DFT results

Cu<sub>3</sub>Si<sub>3</sub>Ti [#63] by DFT-r2SCAN -> ΔH<sub>f</sub> -0.22 eV/atom
Cs<sub>2</sub>I<sub>6</sub>SnSr [#11] by DFT-r2SCAN -> ΔH<sub>f</sub> -1.49 eV/atom
Ba2V2Se5 [I4/mmm] by DFT-r2SCAN -> mass per unit volume 4.18 g/cm3, energy above the convex hull of competing phases 340 meV atom⁻¹, cohesive energy E<sub>c</sub> 4.17 eV/atom, DOS(E<sub>F</sub>) 0.48 per eV per atom
GaV2O4 [P2/c] by r²SCAN+U (remark: not an altermagnet) -> degree of spin polarisation of a current flowing in the best direction 0.00 %, largest altermagnetic band splitting 0.00 eV, average altermagnetic (AM) splitting of opposite-spin bands 0.000 eV
ordered In<sub>0.25</sub>Ga<sub>0.75</sub>Sb [#215] by r²SCAN+rVV10 -> net magnetization 0.00 Bohr magnetons per atom
Cl<sub>4</sub>OV<sub>2</sub> [#12] by HSE06+D3 -> cell volume per atom 19.5 Å³/atom
AgFeNiO<sub>5</sub>Sn [#31] by r²SCAN+U -> theoretical smallest valence-to-conduction band separation at the same k-point 1.66 eV
cobalt monocarbide [#164] by r²SCAN+rVV10 -> mass per unit volume 6.18 g/cm3, energy above the convex hull of competing phases 49 meV atom⁻¹, cohesive energy E<sub>c</sub> 6.30 eV/atom, DOS(E<sub>F</sub>) 0.35 per eV per atom
Ba<sub>2</sub>BiSbSr<sub>2</sub>Te [#19] by optB86b-vdW -> mass per unit volume 5.64 g/cm3, energy above the convex hull of competing phases 9 meV atom⁻¹
YInN2 [Pna21] by DFT-r2SCAN -> ΔH<sub>f</sub> -0.91 eV/atom
BiHfInSe [#164] by r²SCAN+rVV10 -> mass per unit volume 9.39 g/cm3, energy above the convex hull of competing phases 292 meV atom⁻¹, cohesive energy E<sub>c</sub> 4.06 eV/atom, DOS(E<sub>F</sub>) 0.60 per eV per atom
Cs<sub>4</sub>F<sub>10</sub>Ti [#5] by derived from DFT (r²SCAN) -> band gap of the r2SCAN starting point for G0W0 1.92 eV
CoIr<sub>2</sub>NiO<sub>6</sub> [#1] by r²SCAN+U -> ΔH<sub>f</sub> -1.00 eV/atom
AgCl<sub>6</sub>Cs<sub>2</sub>Rh [#225] by HSEsol -> theoretical smallest valence-to-conduction band separation at the same k-point 2.21 eV, theoretical band gap with SOC 2.14 eV, mass per unit volume 4.49 g/cm3, energy above the convex hull of competing phases 15 meV atom⁻¹
bismuth [#64] by r²SCAN+rVV10 -> ΔH<sub>f</sub> 0.04 eV/atom
FeIn<sub>2</sub>MnO<sub>6</sub> [#62] by r²SCAN+U -> net magnetization 0.00 Bohr magnetons per atom
Ga<sub>2</sub>MoO<sub>5</sub> [#2] by DFT-r2SCAN -> cell volume per atom 11.3 Å³/atom
Co2HfAl [Fm-3m], double counting: fixed, bands: r2scan, kelvin: 600 by r²SCAN+DMFT at 600 K with a fixed double counting, paramagnetic -> charge gap of the paramagnetic DMFT solution 0.0 eV, maximum persistent local moment μ<sub>loc</sub> (one Cartesian component, paramagnetic DMFT) 0.35 μ_B
C1 Mn3 Sn1 [Pm-3m] by DFT-r2SCAN -> ΔH<sub>f</sub> -0.09 eV/atom
Sc2MgGeP4 [P2/m] by r²SCAN+rVV10 -> net magnetization 0.00 Bohr magnetons per atom
CaSc<sub>2</sub>Si<sub>2</sub> [#64] by DFT-r2SCAN (remark: the magnetic order is undecided) -> net magnetization 0.10 Bohr magnetons per atom
AsBaCo<sub>2</sub>P [#107] by DFT-r2SCAN (remark: the magnetic order is undecided) -> net magnetization 0.22 Bohr magnetons per atom
NiCu2GeP4 [P1] by r²SCAN+rVV10 -> ΔH<sub>f</sub> -0.19 eV/atom
CaMnAl2O6 [C2/c] by r²SCAN+U -> theoretical smallest valence-to-conduction band separation at the same k-point 1.93 eV
In<sub>4</sub>MnPd<sub>3</sub>Ti<sub>8</sub>(001) surface [#123] by DFT-r2SCAN -> specific surface energy 1.34 J/m²
AlMgScSe<sub>5</sub>Zn [#160] by optB86b-vdW -> cell volume per atom 24.3 Å³/atom
S<sub>4</sub>SiTe [#140] by r²SCAN+rVV10 -> ΔH<sub>f</sub> -0.11 eV/atom
orthorhombic neodymium orthoferrite by DFT-r2SCAN -> ΔH<sub>f</sub> -2.75 eV/atom [experiment: formation enthalpy -1362 kJ/mol (298.15 K)]
aluminum titanate [#15], ISPIN = 1 by DFT-r2SCAN -> cell volume per atom 9.4 Å³/atom
FeLa<sub>2</sub>Te<sub>4</sub> [#119] by r²SCAN+rVV10 -> cell volume per atom 33.4 Å³/atom
Co<sub>2</sub>H<sub>2</sub>Mn<sub>3</sub>O<sub>12</sub>Si [#6] by r²SCAN+rVV10 -> net magnetization 0.00 Bohr magnetons per atom
zinc-blende Ge<sub>0.5</sub>Si<sub>0.5</sub> [#216] by AFQMC on cohesion (against r²SCAN+rVV10) -> AFQMC correction to the cohesive energy -0.05 eV/atom